Computed values

We ran HSE06 on CdSnS2 in R-3m (in the PbSnS2 lattice) and found that its calculated electronic band gap is 1.0 eV. We ran r²SCAN on Co3Al2Ge in Cmmm (in the Co3Ga2Ge lattice) and found that its calculated electronic band gap is 0.0 eV. When distrontium stannate in P2_1/m is calculated with DD-r2SCANH, the calculated electronic band gap is 5.7 eV. In experiments on Sr2SnO4 (Cmce), the optical gap is 4.6 eV (roughly, at an unstated temperature, by optical absorption). We ran HSE03 on AlBN2 in Pm (under 2.5 GPa) and found that its calculated electronic band gap is 2.4 eV. We ran HSEsol on YPt2Pd in Cmmm and found that its calculated electronic band gap is 0.0 eV. When Ga3PAs2 in P3m1 (+0.5% uniaxial strain along [0001]) is calculated with HSE06, the calculated electronic band gap is 1.7 eV. We ran PBEsol0+SOC on LiCa2AgBr6 in R3 and found that its calculated electronic band gap is 5.2 eV. When W3Al2Si4 in C2 is calculated with HSE06, the calculated electronic band gap is 0.0 eV. We ran HSE06 on Ca4MgTe5 in Immm (+2% (001) biaxial strain, out-of-plane dimension fixed) and found that its calculated electronic band gap is 2.5 eV. We ran r2SCANh on SrZnOTe in P6_3mc and found that its calculated electronic band gap is 3.0 eV. We ran HSE06+D3(BJ) on SnPtS2Te2 in P3m1 (+2% biaxial strain in the (0001) plane, other dimensions held) and found that its calculated electronic band gap is 0.0 eV. We ran WC on TiGe in Cmcm (in the ZrGe lattice) and found that its calculated electronic band gap is 0.0 eV. When CrMn2Pt in P4/mmm is calculated with HSE06 (remark: doubtful), the calculated electronic band gap is 0.0 eV. We ran GW (G0W0 from r2SCAN) on In2Al2P3Sb in R3m (biaxially strained by -1% in the (11-20) plane) and found that its calculated electronic band gap is 1.4 eV. When CoPtSi4 in R-3m is calculated with MS0, the calculated electronic band gap is 0.0 eV. When TaCo2B4 in Immm is calculated with r²SCAN, the calculated electronic band gap is 0.0 eV. We ran HSE06 on orthorhombic beryllium silicon nitride in Pna2_1 (under 10 GPa) and found that its calculated electronic band gap is 6.5 eV. We ran rMS-RPBEl on ZrNi2B2 in I4/mmm and found that its calculated electronic band gap is 0.0 eV. When CdHgTe2 in R3m is calculated with HSE06, the calculated electronic band gap is 0.5 eV. We ran PBE0 on BaPb3Te4 in Cmmm and found that its calculated electronic band gap is 2.1 eV. When W3Te5S in Cm is calculated with PBE0-1/3, the calculated electronic band gap is 2.3 eV. We ran AM05 on half-Heusler TiPtGe (-1% [111] uniaxial strain) and found that its calculated electronic band gap is 0.8 eV. When In3Al2P2Sb3 in R3m (in the In3Ga2P2Sb3 lattice) is calculated with HSE03+SOC, the calculated electronic band gap is 0.0 eV. When In3GaAlSb5 in R3m is calculated with MS0, the calculated electronic band gap is 0.0 eV.